PtGeS (Pca21) | DFT-r2SCAN | clamped-ion dielectric permittivity ε(∞) 15.8 | lattice contribution to the permittivity ε_latt 4.94 | optical refractive index 3.97 | double refraction 0.078 | reflectance in the transparent region below the gap 0.358 | electronic dipole polarizability 10.2 Å³ per formula unit
Sr2Mg(BO3)2 (C2/m) | DFT-r2SCAN | clamped-ion dielectric permittivity ε(∞) 3.02 | lattice contribution to the permittivity ε_latt 7.05 | optical refractive index 1.74 | double refraction 0.088 | reflectance in the transparent region below the gap 0.073 | electronic dipole polarizability 12.0 Å³ per formula unit
HoN (Fm-3m) | DFT-HSE06 | clamped-ion dielectric permittivity ε(∞) 8.52 | optical refractive index 2.92 | double refraction 0.000 | reflectance in the transparent region below the gap 0.240 | electronic dipole polarizability 4.87 Å³ per formula unit
Ca3Si8P14 (P21/c) | DFT-r2SCAN | clamped-ion dielectric permittivity ε(∞) 9.77 | lattice contribution to the permittivity ε_latt 4.06 | optical refractive index 3.13 | double refraction 0.134 | reflectance in the transparent region below the gap 0.265 | electronic dipole polarizability 91.8 Å³ per formula unit
Mg3(BO3)2 (Pnnm) | DFT-HSE06 | clamped-ion dielectric permittivity ε(∞) 2.71 | optical refractive index 1.65 | double refraction 0.021 | reflectance in the transparent region below the gap 0.060 | electronic dipole polarizability 8.84 Å³ per formula unit [measured: refractive index = 1.652 (at 589 nm, least principal value, optical mineralogy)]
YOF (Pnma) | DFT-HSE06 | clamped-ion dielectric permittivity ε(∞) 3.00 | optical refractive index 1.73 | double refraction 0.120 | reflectance in the transparent region below the gap 0.072 | electronic dipole polarizability 3.93 Å³ per formula unit [measured: YOF (orthorhombic): refractive index = 1.76 (at 589 nm)]
NiSn(PO4)2 (P21/m) | DFT-HSE06 | clamped-ion dielectric permittivity ε(∞) 2.99 | optical refractive index 1.73 | double refraction 0.033 | reflectance in the transparent region below the gap 0.071 | electronic dipole polarizability 13.2 Å³ per formula unit
SmCuW2O8 (P-1) | DFT-r2SCAN | clamped-ion dielectric permittivity ε(∞) 5.02 | lattice contribution to the permittivity ε_latt 9.22 | optical refractive index 2.24 | double refraction 0.301 | reflectance in the transparent region below the gap 0.147 | electronic dipole polarizability 21.3 Å³ per formula unit
Ba2CoO4 (P21/c) | r2SCAN+U and HSE06 | clamped-ion dielectric permittivity ε(∞) 4.12 | lattice contribution to the permittivity ε_latt 13.0 | optical refractive index 2.03 | double refraction 0.085 | reflectance in the transparent region below the gap 0.115 | electronic dipole polarizability 14.5 Å³ per formula unit
TaVO4 (I41md) | PBEsol+U | clamped-ion dielectric permittivity ε(∞) 6.72 | lattice contribution to the permittivity ε_latt 35.1 | optical refractive index 2.59 | double refraction 0.029 | reflectance in the transparent region below the gap 0.197 | electronic dipole polarizability 10.4 Å³ per formula unit
Y4MgSe7 (Cm) | DFT-HSE06 | clamped-ion dielectric permittivity ε(∞) 6.97 | optical refractive index 2.64 | double refraction 0.086 | reflectance in the transparent region below the gap 0.203 | electronic dipole polarizability 47.5 Å³ per formula unit
SmZn3P3 (P63/mmc) | DFT-HSE06 | clamped-ion dielectric permittivity ε(∞) 11.3 | optical refractive index 3.36 | double refraction 0.056 | reflectance in the transparent region below the gap 0.293 | electronic dipole polarizability 25.5 Å³ per formula unit
Rb2Zn3O4 (C2/c) | DFT-r2SCAN | clamped-ion dielectric permittivity ε(∞) 3.59 | lattice contribution to the permittivity ε_latt 5.95 | optical refractive index 1.90 | double refraction 0.040 | reflectance in the transparent region below the gap 0.096 | electronic dipole polarizability 15.4 Å³ per formula unit
Sr2CoSi2O7 (P-421m) | DFT-HSE06 | clamped-ion dielectric permittivity ε(∞) 2.80 | optical refractive index 1.67 | double refraction 0.023 | reflectance in the transparent region below the gap 0.064 | electronic dipole polarizability 14.9 Å³ per formula unit [measured: refractive index = 1.6766 (at 589 nm, greatest principal value)]
Tm2Cu(SO4)2(TeO3)2 (P-1) | DFT-HSE06 | clamped-ion dielectric permittivity ε(∞) 3.32 | optical refractive index 1.82 | double refraction 0.117 | reflectance in the transparent region below the gap 0.085 | electronic dipole polarizability 28.4 Å³ per formula unit
BaCa2In6O12 (P-6) | DFT-HSE06 | clamped-ion dielectric permittivity ε(∞) 4.02 | optical refractive index 2.00 | double refraction 0.028 | reflectance in the transparent region below the gap 0.112 | electronic dipole polarizability 33.1 Å³ per formula unit
pyrite-type CdO2 | DFT-HSE06 | clamped-ion dielectric permittivity ε(∞) 3.52 | optical refractive index 1.88 | double refraction 0.000 | reflectance in the transparent region below the gap 0.093 | electronic dipole polarizability 4.09 Å³ per formula unit
FePO4 (Pbca) | r2SCAN+U and HSE06 | clamped-ion dielectric permittivity ε(∞) 2.69 | lattice contribution to the permittivity ε_latt 2.53 | optical refractive index 1.64 | double refraction 0.048 | reflectance in the transparent region below the gap 0.059 | electronic dipole polarizability 8.20 Å³ per formula unit [measured: FePO4 (phase not stated): refractive index = 1.77 (at 589 nm, greatest principal value)]
Tl6Si2O7 (P-3) | DFT-HSE06 | clamped-ion dielectric permittivity ε(∞) 4.24 | optical refractive index 2.06 | double refraction 0.012 | reflectance in the transparent region below the gap 0.120 | electronic dipole polarizability 40.3 Å³ per formula unit
cubic Na3SbSe4 | DFT-HSE06 | clamped-ion dielectric permittivity ε(∞) 5.27 | optical refractive index 2.30 | double refraction 0.000 | reflectance in the transparent region below the gap 0.155 | electronic dipole polarizability 28.7 Å³ per formula unit
alpha-Zn3(PO4)2 | DFT-r2SCAN | clamped-ion dielectric permittivity ε(∞) 2.72 | lattice contribution to the permittivity ε_latt 3.73 | optical refractive index 1.65 | double refraction 0.022 | reflectance in the transparent region below the gap 0.060 | electronic dipole polarizability 14.5 Å³ per formula unit
Bi2S3 (R-3m) | r2SCAN and r2SCAN+rVV10 | clamped-ion dielectric permittivity ε(∞) 11.7 | lattice contribution to the permittivity ε_latt 42.6 | optical refractive index 3.43 | double refraction 0.864 | reflectance in the transparent region below the gap 0.300 | electronic dipole polarizability 24.4 Å³ per formula unit [measured: Bi2S3 (orthorhombic, Pnma): electronic permittivity = 10.9]
C5H10ErNO8 (P21) | DFT-HSE06 | clamped-ion dielectric permittivity ε(∞) 2.55 | optical refractive index 1.60 | double refraction 0.035 | reflectance in the transparent region below the gap 0.053 | electronic dipole polarizability 17.8 Å³ per formula unit
Mg6FeVO8 (Cmmm) | DFT-HSE06 | clamped-ion dielectric permittivity ε(∞) 3.48 | optical refractive index 1.86 | double refraction 0.018 | reflectance in the transparent region below the gap 0.091 | electronic dipole polarizability 16.5 Å³ per formula unit
As2SeS2 (P21/c) | r2SCAN and r2SCAN+rVV10 | clamped-ion dielectric permittivity ε(∞) 8.29 | lattice contribution to the permittivity ε_latt 3.55 | optical refractive index 2.88 | double refraction 0.600 | reflectance in the transparent region below the gap 0.235 | electronic dipole polarizability 20.4 Å³ per formula unit [measured: As2SeS2 (amorphous): refractive index = 2.55 (at 1550 nm)]
Tl4O3 (P21/m) | DFT-HSE06 | clamped-ion dielectric permittivity ε(∞) 7.97 | optical refractive index 2.82 | double refraction 0.097 | reflectance in the transparent region below the gap 0.227 | electronic dipole polarizability 22.5 Å³ per formula unit
TeSeO4 (Cc) | DFT-HSE06 | clamped-ion dielectric permittivity ε(∞) 4.11 | optical refractive index 2.03 | double refraction 0.400 | reflectance in the transparent region below the gap 0.115 | electronic dipole polarizability 11.5 Å³ per formula unit
Cu5O2(PO4)2 (P-1) | DFT-HSE06 | clamped-ion dielectric permittivity ε(∞) 3.49 | optical refractive index 1.87 | double refraction 0.188 | reflectance in the transparent region below the gap 0.092 | electronic dipole polarizability 21.0 Å³ per formula unit
Zr2FePdSb2 (I-42d) | DFT-HSE06 | clamped-ion dielectric permittivity ε(∞) 17.0 | optical refractive index 4.13 | double refraction 0.022 | reflectance in the transparent region below the gap 0.372 | electronic dipole polarizability 24.2 Å³ per formula unit
Ba2SnTe3 (C2/c) | DFT-HSE06 | clamped-ion dielectric permittivity ε(∞) 7.51 | optical refractive index 2.74 | double refraction 0.152 | reflectance in the transparent region below the gap 0.216 | electronic dipole polarizability 39.4 Å³ per formula unit
Ca2N2Se (P-1) | DFT-HSE06 | clamped-ion dielectric permittivity ε(∞) 5.47 | optical refractive index 2.34 | double refraction 0.387 | reflectance in the transparent region below the gap 0.161 | electronic dipole polarizability 13.2 Å³ per formula unit
Cs3Mg2Cl7 (I4/mmm) | DFT-HSE06 | clamped-ion dielectric permittivity ε(∞) 2.71 | optical refractive index 1.65 | double refraction 0.011 | reflectance in the transparent region below the gap 0.060 | electronic dipole polarizability 29.6 Å³ per formula unit